Relaxed structures from a DFT study of Ba on Mo's site in MoS2 (P63/mmc)

They can include metastable forms and reference structures, such as a clean host or a free molecule. Learned potentials proposed many of the starting structures, and made any amorphous part.

A periodic cell (BaMo17S36, charge +2), relaxed in DD-RSH-CAM with forces of up to 0.12 eV/Å left:
54
Lattice="9.5196 0 0 4.7598 8.2442 0 0 0 12.4361" pbc="T T T"
S 7.214 0.526 1.415
S 2.286 0.57 1.417
S 9.557 4.407 1.412
S 4.764 0.877 1.633
S 11.076 6.441 1.65
S 3.149 3.646 1.703
S 6.362 3.634 1.71
S 7.969 6.425 1.693
S 4.746 6.458 1.711
Ba 9.482 1.784 1.884
Mo 4.746 4.573 3.233
Mo 7.946 4.664 3.213
Mo 11.105 4.682 3.241
Mo 6.44 7.291 3.216
Mo 12.585 7.27 3.246
Mo 3.269 1.784 3.256
Mo 6.235 1.781 3.255
Mo 9.521 7.329 3.264
S 1.576 0.92 4.576
S 7.97 0.939 4.562
S 9.519 3.654 4.579
S 6.376 3.653 4.745
S 4.761 6.446 4.744
S 4.759 0.907 4.84
S 3.135 3.648 4.758
S 7.935 6.406 4.804
S 11.096 6.415 4.83
S 3.171 1.826 7.776
S 6.351 1.825 7.775
S 9.521 1.834 7.791
S 4.761 4.582 7.765
S 7.945 4.578 7.772
S 11.098 4.58 7.773
S 6.35 7.34 7.774
S 9.519 7.33 7.78
S 12.69 7.337 7.774
Mo 1.595 0.92 9.314
Mo 4.766 0.923 9.304
Mo 7.938 0.92 9.312
Mo 3.181 3.672 9.292
Mo 6.353 3.67 9.291
Mo 9.526 3.675 9.313
Mo 4.766 6.419 9.293
Mo 7.938 6.417 9.3
Mo 11.113 6.417 9.302
S 3.182 1.843 10.834
S 6.343 1.842 10.832
S 9.521 1.833 10.849
S 4.763 4.582 10.828
S 7.922 4.585 10.832
S 11.118 4.585 10.832
S 6.344 7.319 10.833
S 9.519 7.326 10.836
S 12.698 7.321 10.832

A periodic cell (BaMo17S36, charge +1, net moment 1 μB), relaxed in DD-RSH-CAM:
54
Lattice="9.5196 0 0 4.7598 8.2442 0 0 0 12.4361" pbc="T T T"
S 7.27 0.549 1.385
S 2.251 0.568 1.399
S 9.537 4.408 1.387
S 4.767 0.884 1.634
S 11.08 6.44 1.644
S 3.121 3.631 1.688
S 6.363 3.636 1.683
S 4.746 6.423 1.679
S 7.971 6.441 1.659
Ba 9.504 1.817 1.996
Mo 3.263 1.763 3.241
Mo 6.251 1.775 3.226
Mo 4.74 4.555 3.209
Mo 7.937 4.683 3.175
Mo 11.087 4.691 3.225
Mo 6.428 7.267 3.17
Mo 9.522 7.331 3.243
Mo 12.603 7.269 3.209
S 1.601 0.898 4.578
S 7.961 0.934 4.554
S 9.511 3.707 4.588
S 3.126 3.643 4.737
S 6.377 3.657 4.714
S 4.764 6.425 4.713
S 4.771 0.905 4.817
S 7.931 6.414 4.782
S 11.107 6.429 4.808
S 3.169 1.827 7.788
S 6.352 1.826 7.787
S 9.521 1.834 7.806
S 4.76 4.581 7.778
S 7.944 4.577 7.788
S 11.098 4.579 7.787
S 6.349 7.339 7.789
S 9.521 7.331 7.79
S 12.692 7.337 7.788
Mo 1.594 0.92 9.333
Mo 4.766 0.922 9.319
Mo 7.937 0.92 9.331
Mo 3.18 3.669 9.31
Mo 6.35 3.669 9.31
Mo 9.525 3.673 9.333
Mo 4.765 6.416 9.312
Mo 7.938 6.417 9.316
Mo 11.113 6.417 9.318
S 6.341 1.841 10.85
S 4.762 4.58 10.847
S 7.921 4.585 10.849
S 11.12 4.585 10.849
S 12.697 7.319 10.85
S 3.183 1.842 10.85
S 9.52 1.833 10.873
S 6.345 7.317 10.851
S 9.52 7.327 10.852

A periodic cell (BaMo17S36), relaxed in DD-RSH-CAM:
54
Lattice="9.5196 0 0 4.7598 8.2442 0 0 0 12.4361" pbc="T T T"
S 2.193 0.564 1.368
S 7.353 0.589 1.355
S 9.516 4.364 1.365
S 4.766 0.881 1.6
S 6.353 3.647 1.645
S 4.744 6.414 1.646
S 7.992 6.447 1.611
S 11.079 6.441 1.614
S 3.088 3.615 1.663
Ba 9.54 1.844 2.222
Mo 7.919 4.702 3.12
Mo 6.444 7.249 3.117
Mo 3.289 1.744 3.204
Mo 6.24 1.777 3.177
Mo 4.729 4.552 3.172
Mo 11.085 4.714 3.194
Mo 9.527 7.335 3.209
Mo 12.596 7.267 3.169
S 1.669 0.857 4.586
S 7.89 0.893 4.574
S 9.509 3.764 4.596
S 3.123 3.638 4.697
S 6.371 3.662 4.663
S 4.767 6.425 4.661
S 7.94 6.415 4.748
S 4.782 0.9 4.798
S 11.105 6.434 4.785
S 3.168 1.827 7.778
S 6.352 1.827 7.778
S 9.52 1.832 7.794
S 4.76 4.58 7.769
S 7.939 4.576 7.779
S 11.099 4.577 7.778
S 6.347 7.335 7.78
S 9.522 7.33 7.778
S 12.692 7.335 7.778
Mo 1.592 0.919 9.324
Mo 4.765 0.921 9.31
Mo 7.937 0.919 9.323
Mo 3.179 3.667 9.303
Mo 6.348 3.667 9.305
Mo 9.524 3.67 9.324
Mo 4.764 6.413 9.305
Mo 7.937 6.415 9.308
Mo 11.112 6.415 9.309
S 3.182 1.839 10.842
S 6.34 1.838 10.843
S 4.76 4.578 10.841
S 7.921 4.584 10.842
S 11.119 4.583 10.841
S 6.344 7.315 10.842
S 9.52 7.326 10.844
S 12.696 7.318 10.842
S 9.52 1.833 10.865

A periodic cell (BaMo17S36, charge -1, net moment 1 μB), relaxed in DD-RSH-CAM with forces of up to 0.14 eV/Å left:
54
Lattice="9.5196 0 0 4.7598 8.2442 0 0 0 12.4361" pbc="T T T"
S 4.76 0.914 1.443
S 11.099 6.417 1.441
S 3.159 3.659 1.532
S 6.368 3.663 1.543
S 4.767 6.447 1.543
S 7.948 6.42 1.456
S 1.681 0.854 1.569
S 7.845 0.866 1.571
S 9.515 3.774 1.575
Mo 3.262 1.775 3.033
Mo 6.252 1.778 3.038
Mo 4.754 4.585 3.047
Mo 11.096 4.689 3.038
Mo 9.52 7.327 3.006
Mo 12.589 7.271 3.042
Mo 7.939 4.697 3.066
Mo 6.455 7.274 3.067
Ba 9.506 1.811 3.789
S 4.763 0.882 4.592
S 3.146 3.648 4.557
S 6.367 3.649 4.556
S 7.984 6.439 4.591
S 11.075 6.433 4.593
S 4.758 6.453 4.56
S 2.142 0.606 4.846
S 9.52 4.282 4.838
S 7.372 0.601 4.874
S 3.182 1.84 7.794
S 6.34 1.839 7.794
S 9.521 1.832 7.775
S 4.761 4.582 7.794
S 7.923 4.585 7.794
S 11.117 4.585 7.793
S 6.345 7.319 7.794
S 9.52 7.33 7.792
S 12.696 7.321 7.792
Mo 1.593 0.92 9.316
Mo 4.764 0.922 9.327
Mo 7.937 0.92 9.316
Mo 3.179 3.67 9.332
Mo 6.349 3.669 9.332
Mo 9.525 3.671 9.314
Mo 4.764 6.415 9.331
Mo 7.936 6.417 9.328
Mo 11.112 6.417 9.326
S 9.521 1.833 10.848
S 3.169 1.829 10.861
S 6.352 1.829 10.861
S 4.761 4.581 10.868
S 7.94 4.578 10.859
S 11.102 4.579 10.859
S 6.348 7.335 10.86
S 9.521 7.329 10.86
S 12.693 7.335 10.86

A periodic cell (BaMo17S36, charge -2, net moment 2 μB), relaxed in DD-RSH-CAM:
54
Lattice="9.5196 0 0 4.7598 8.2442 0 0 0 12.4361" pbc="T T T"
S 1.893 0.736 1.424
S 7.645 0.751 1.433
S 9.517 4.027 1.428
S 4.769 0.89 1.509
S 7.963 6.432 1.538
S 11.085 6.438 1.514
S 3.136 3.645 1.602
S 6.369 3.655 1.601
S 4.76 6.435 1.6
Mo 3.286 1.751 3.098
Mo 6.234 1.772 3.1
Mo 4.749 4.572 3.1
Mo 7.93 4.704 3.104
Mo 11.091 4.719 3.099
Mo 6.448 7.262 3.1
Mo 9.527 7.335 3.096
Mo 12.589 7.26 3.1
Ba 9.53 1.84 3.161
S 3.134 3.643 4.598
S 6.367 3.653 4.601
S 4.76 6.435 4.601
S 4.768 0.886 4.684
S 7.965 6.436 4.657
S 11.084 6.439 4.68
S 1.933 0.713 4.802
S 7.607 0.728 4.798
S 9.516 4.071 4.806
S 3.176 1.835 7.79
S 6.346 1.834 7.789
S 9.521 1.833 7.786
S 4.76 4.582 7.785
S 7.929 4.581 7.79
S 11.11 4.582 7.789
S 6.344 7.326 7.791
S 9.519 7.33 7.789
S 12.695 7.329 7.788
Mo 1.592 0.92 9.324
Mo 4.764 0.921 9.325
Mo 7.938 0.921 9.323
Mo 3.18 3.669 9.325
Mo 6.347 3.668 9.325
Mo 9.524 3.67 9.323
Mo 4.763 6.413 9.325
Mo 7.935 6.415 9.324
Mo 11.112 6.416 9.323
S 3.175 1.833 10.86
S 6.348 1.832 10.861
S 9.521 1.834 10.861
S 4.761 4.58 10.865
S 7.931 4.58 10.857
S 11.109 4.582 10.858
S 6.345 7.326 10.859
S 9.52 7.327 10.859
S 12.694 7.328 10.859

A periodic cell (BaMo17S36, charge -3, net moment 1 μB), relaxed in DD-RSH-CAM:
54
Lattice="9.5196 0 0 4.7598 8.2442 0 0 0 12.4361" pbc="T T T"
S 1.893 0.738 1.407
S 7.676 0.769 1.423
S 9.518 4.027 1.408
S 4.786 0.888 1.504
S 11.095 6.456 1.513
S 3.116 3.633 1.608
S 6.354 3.66 1.6
S 4.76 6.42 1.602
S 7.95 6.428 1.558
Mo 3.291 1.727 3.1
Mo 6.244 1.784 3.099
Ba 9.545 1.848 3.149
Mo 4.734 4.564 3.101
Mo 7.924 4.676 3.102
Mo 11.071 4.733 3.099
Mo 6.419 7.271 3.104
Mo 9.534 7.341 3.098
Mo 12.606 7.263 3.103
S 3.114 3.632 4.593
S 6.355 3.66 4.599
S 4.759 6.418 4.604
S 7.953 6.428 4.64
S 4.787 0.885 4.691
S 11.092 6.454 4.685
S 1.926 0.72 4.822
S 7.644 0.749 4.806
S 9.518 4.064 4.82
S 3.176 1.834 7.788
S 6.347 1.833 7.787
S 9.522 1.834 7.784
S 4.76 4.581 7.781
S 7.928 4.579 7.788
S 11.11 4.582 7.787
S 6.343 7.327 7.789
S 9.518 7.329 7.787
S 12.695 7.331 7.784
Mo 1.591 0.92 9.324
Mo 4.764 0.92 9.325
Mo 7.939 0.921 9.323
Mo 3.18 3.669 9.325
Mo 6.345 3.667 9.325
Mo 9.524 3.67 9.323
Mo 4.761 6.412 9.324
Mo 7.934 6.415 9.324
Mo 11.111 6.417 9.323
S 3.175 1.833 10.863
S 6.349 1.831 10.864
S 9.522 1.834 10.863
S 4.761 4.58 10.868
S 7.93 4.579 10.859
S 11.109 4.582 10.859
S 6.343 7.326 10.86
S 9.519 7.327 10.861
S 12.694 7.33 10.861

A periodic cell (BaMo17S36, charge -4), relaxed in DD-RSH-CAM with forces of up to 0.10 eV/Å left:
54
Lattice="9.5196 0 0 4.7598 8.2442 0 0 0 12.4361" pbc="T T T"
S 7.673 0.769 1.439
S 1.815 0.772 1.455
S 4.745 0.891 1.518
S 9.505 3.935 1.452
S 7.928 6.415 1.549
S 11.075 6.419 1.525
S 3.144 3.65 1.606
S 6.346 3.651 1.596
S 4.748 6.427 1.604
Mo 3.247 1.761 3.104
Mo 6.227 1.775 3.098
Mo 4.748 4.576 3.103
Mo 7.918 4.666 3.103
Mo 11.078 4.679 3.102
Mo 6.412 7.271 3.112
Mo 9.505 7.322 3.093
Mo 12.584 7.253 3.107
Ba 9.485 1.808 3.261
S 3.144 3.649 4.599
S 6.348 3.647 4.601
S 4.745 6.421 4.611
S 7.939 6.415 4.646
S 4.75 0.882 4.667
S 11.068 6.42 4.663
S 9.511 4.062 4.843
S 1.926 0.712 4.852
S 7.559 0.7 4.862
S 3.177 1.834 7.791
S 6.347 1.835 7.79
S 9.523 1.834 7.783
S 4.763 4.583 7.784
S 7.927 4.581 7.79
S 11.113 4.583 7.79
S 6.342 7.326 7.79
S 9.52 7.331 7.788
S 12.697 7.332 7.785
Mo 1.59 0.918 9.326
Mo 4.765 0.92 9.33
Mo 7.942 0.921 9.327
Mo 3.183 3.67 9.331
Mo 6.346 3.667 9.33
Mo 9.524 3.669 9.326
Mo 4.761 6.414 9.331
Mo 7.932 6.418 9.328
Mo 11.114 6.418 9.326
S 3.175 1.831 10.87
S 6.352 1.83 10.871
S 9.523 1.834 10.869
S 4.764 4.582 10.877
S 7.932 4.58 10.865
S 11.108 4.582 10.865
S 6.344 7.328 10.868
S 9.521 7.328 10.867
S 12.694 7.331 10.868

A periodic cell (BaMo17S36, net moment 2 μB), relaxed in DD-RSH-CAM with forces of up to 0.10 eV/Å left:
54
Lattice="9.5196 0 0 4.7598 8.2442 0 0 0 12.4361" pbc="T T T"
S 7.269 0.535 1.326
S 2.187 0.606 1.375
S 9.545 4.339 1.374
S 4.758 0.881 1.622
S 3.18 3.667 1.645
S 7.968 6.436 1.632
S 11.071 6.429 1.624
S 6.388 3.631 1.662
S 4.758 6.458 1.66
Ba 9.453 1.79 2.148
Mo 3.252 1.802 3.178
Mo 6.245 1.763 3.194
Mo 4.771 4.58 3.176
Mo 7.955 4.689 3.161
Mo 11.12 4.661 3.172
Mo 6.447 7.286 3.159
Mo 9.51 7.322 3.213
Mo 12.588 7.266 3.182
S 1.601 0.898 4.568
S 7.884 0.885 4.583
S 9.514 3.699 4.568
S 3.173 3.666 4.696
S 6.385 3.651 4.686
S 4.768 6.443 4.685
S 4.736 0.911 4.771
S 7.939 6.417 4.762
S 11.095 6.397 4.769
S 3.169 1.828 7.778
S 6.353 1.827 7.776
S 9.522 1.833 7.794
S 4.762 4.581 7.767
S 7.943 4.578 7.777
S 11.101 4.577 7.777
S 6.349 7.338 7.778
S 9.522 7.33 7.777
S 12.693 7.336 7.776
Mo 1.594 0.92 9.324
Mo 4.766 0.921 9.309
Mo 7.938 0.919 9.321
Mo 3.181 3.669 9.303
Mo 6.351 3.669 9.301
Mo 9.526 3.671 9.323
Mo 4.766 6.415 9.303
Mo 7.938 6.416 9.307
Mo 11.113 6.415 9.309
S 3.184 1.841 10.843
S 6.341 1.84 10.841
S 4.763 4.581 10.839
S 7.922 4.585 10.84
S 11.121 4.585 10.841
S 6.346 7.316 10.842
S 9.521 7.327 10.844
S 12.698 7.318 10.84
S 9.52 1.833 10.864

A periodic cell (BaMo17S36, charge -1, net moment 3 μB), relaxed in DD-RSH-CAM:
54
Lattice="9.5196 0 0 4.7598 8.2442 0 0 0 12.4361" pbc="T T T"
S 4.76 0.907 1.443
S 11.097 6.419 1.447
S 3.154 3.658 1.533
S 6.369 3.661 1.534
S 4.764 6.439 1.537
S 7.938 6.415 1.471
S 1.666 0.872 1.571
S 7.872 0.883 1.569
S 9.52 3.762 1.574
Mo 3.263 1.775 3.038
Mo 6.248 1.772 3.031
Mo 4.755 4.579 3.044
Mo 11.099 4.684 3.045
Mo 9.521 7.33 3.008
Mo 12.588 7.276 3.035
Mo 7.944 4.673 3.056
Mo 6.436 7.291 3.053
Ba 9.501 1.813 3.808
S 4.769 0.88 4.596
S 6.371 3.643 4.552
S 3.156 3.654 4.562
S 7.967 6.433 4.572
S 11.076 6.441 4.593
S 4.755 6.452 4.55
S 2.146 0.619 4.862
S 7.371 0.598 4.867
S 9.537 4.289 4.861
S 3.182 1.841 7.794
S 6.341 1.839 7.793
S 9.521 1.833 7.776
S 4.761 4.582 7.794
S 7.923 4.584 7.793
S 11.118 4.585 7.793
S 6.343 7.319 7.794
S 9.519 7.329 7.79
S 12.697 7.322 7.792
Mo 1.593 0.92 9.316
Mo 4.764 0.921 9.327
Mo 7.938 0.921 9.316
Mo 3.18 3.67 9.332
Mo 6.349 3.669 9.332
Mo 9.525 3.671 9.314
Mo 4.764 6.415 9.332
Mo 7.936 6.416 9.326
Mo 11.112 6.417 9.326
S 9.522 1.833 10.848
S 3.17 1.829 10.861
S 6.352 1.829 10.86
S 4.761 4.581 10.869
S 7.94 4.578 10.858
S 11.102 4.579 10.859
S 6.348 7.335 10.86
S 9.52 7.328 10.858
S 12.693 7.335 10.86

A periodic cell (BaMo17S36, charge -4), relaxed in HSE06 with forces of up to 0.11 eV/Å left:
54
Lattice="9.5196 0 0 4.7598 8.2442 0 0 0 12.4361" pbc="T T T"
S 1.842 0.753 1.442
S 9.505 3.967 1.447
S 7.687 0.776 1.453
S 4.766 0.881 1.505
S 11.076 6.441 1.509
S 3.104 3.627 1.609
S 6.338 3.653 1.602
S 4.745 6.417 1.604
S 7.93 6.411 1.56
Mo 3.272 1.721 3.101
Mo 6.226 1.776 3.103
Mo 4.72 4.56 3.103
Mo 7.908 4.659 3.109
Mo 11.055 4.722 3.102
Mo 6.405 7.266 3.111
Mo 9.517 7.328 3.095
Mo 12.582 7.252 3.104
Ba 9.527 1.831 3.24
S 3.102 3.625 4.597
S 6.335 3.65 4.606
S 4.741 6.415 4.607
S 7.939 6.415 4.64
S 4.767 0.873 4.687
S 11.069 6.443 4.684
S 1.939 0.702 4.844
S 7.59 0.72 4.828
S 9.508 4.075 4.84
S 3.179 1.838 7.805
S 6.349 1.836 7.802
S 9.516 1.83 7.794
S 4.755 4.579 7.794
S 7.929 4.581 7.806
S 11.115 4.582 7.803
S 6.346 7.326 7.805
S 9.514 7.328 7.799
S 12.698 7.331 7.802
Mo 1.589 0.926 9.329
Mo 4.768 0.919 9.331
Mo 7.937 0.92 9.329
Mo 3.181 3.67 9.332
Mo 6.343 3.671 9.332
Mo 9.528 3.664 9.328
Mo 4.764 6.409 9.332
Mo 7.936 6.415 9.329
Mo 11.111 6.421 9.329
S 3.176 1.835 10.858
S 6.352 1.833 10.86
S 9.516 1.831 10.863
S 4.756 4.578 10.87
S 7.933 4.581 10.854
S 11.112 4.582 10.856
S 6.347 7.328 10.855
S 9.515 7.325 10.859
S 12.697 7.332 10.857

A periodic cell (BaMo17S36, charge -4, net moment 2 μB), relaxed in DD-RSH-CAM:
54
Lattice="9.5196 0 0 4.7598 8.2442 0 0 0 12.4361" pbc="T T T"
S 1.841 0.754 1.444
S 9.506 3.966 1.449
S 7.686 0.776 1.454
S 4.766 0.881 1.509
S 11.076 6.44 1.512
S 3.106 3.628 1.61
S 6.338 3.654 1.602
S 4.745 6.417 1.604
S 7.93 6.411 1.56
Mo 3.269 1.722 3.101
Mo 6.227 1.78 3.103
Mo 4.723 4.562 3.104
Mo 7.906 4.658 3.11
Mo 11.055 4.719 3.102
Mo 6.402 7.265 3.111
Mo 9.516 7.328 3.096
Mo 12.585 7.251 3.104
Ba 9.524 1.829 3.234
S 3.104 3.627 4.596
S 6.335 3.651 4.607
S 4.742 6.414 4.608
S 7.938 6.415 4.641
S 4.767 0.874 4.684
S 11.07 6.442 4.682
S 1.935 0.705 4.84
S 7.593 0.721 4.825
S 9.508 4.069 4.835
S 3.18 1.837 7.804
S 6.341 1.833 7.799
S 9.523 1.835 7.8
S 4.761 4.583 7.799
S 7.929 4.58 7.805
S 11.108 4.579 7.8
S 6.337 7.323 7.801
S 9.52 7.331 7.804
S 12.699 7.33 7.802
Mo 1.597 0.917 9.329
Mo 4.764 0.922 9.331
Mo 7.936 0.926 9.329
Mo 3.181 3.671 9.332
Mo 6.347 3.664 9.332
Mo 9.526 3.669 9.328
Mo 4.762 6.413 9.331
Mo 7.931 6.421 9.329
Mo 11.117 6.415 9.329
S 3.177 1.833 10.858
S 6.344 1.83 10.863
S 9.524 1.835 10.857
S 4.761 4.582 10.865
S 7.934 4.58 10.854
S 11.105 4.579 10.86
S 6.338 7.324 10.86
S 9.521 7.329 10.854
S 12.698 7.331 10.857

A periodic cell (BaMo17S36, charge -1, atomic moments summing to 0.8 μB), relaxed in r2SCAN+rVV10 with forces of up to 0.17 eV/Å left:
54
Lattice="9.5196 0 0 4.7598 8.2442 0 0 0 12.4361" pbc="T T T"
S 4.761 0.915 1.426
S 7.949 6.419 1.44
S 11.099 6.418 1.422
S 7.848 0.868 1.55
S 3.158 3.658 1.51
S 6.366 3.664 1.519
S 4.767 6.445 1.522
S 1.677 0.856 1.55
S 9.516 3.768 1.559
Mo 3.264 1.779 3.034
Mo 6.255 1.784 3.038
Mo 4.755 4.585 3.049
Mo 11.1 4.693 3.038
Mo 9.524 7.329 3.012
Mo 12.594 7.274 3.042
Mo 7.935 4.695 3.066
Mo 6.455 7.272 3.067
Ba 9.519 1.813 3.802
S 4.765 0.887 4.616
S 3.144 3.647 4.581
S 6.367 3.65 4.582
S 7.982 6.436 4.613
S 11.08 6.434 4.618
S 4.76 6.455 4.583
S 2.127 0.615 4.87
S 7.389 0.612 4.896
S 9.522 4.265 4.861
S 9.52 1.832 7.747
S 3.181 1.841 7.773
S 6.339 1.84 7.773
S 4.76 4.581 7.77
S 7.921 4.584 7.772
S 11.117 4.584 7.771
S 6.343 7.318 7.773
S 9.519 7.33 7.767
S 12.696 7.32 7.771
Mo 1.591 0.919 9.313
Mo 4.762 0.92 9.325
Mo 7.936 0.919 9.313
Mo 3.178 3.669 9.331
Mo 6.347 3.669 9.33
Mo 9.523 3.668 9.311
Mo 4.762 6.413 9.33
Mo 7.935 6.416 9.326
Mo 11.11 6.416 9.324
S 3.168 1.829 10.879
S 6.351 1.828 10.879
S 9.52 1.832 10.867
S 4.76 4.58 10.888
S 7.939 4.577 10.877
S 11.101 4.578 10.877
S 6.347 7.334 10.879
S 9.521 7.329 10.878
S 12.692 7.334 10.878
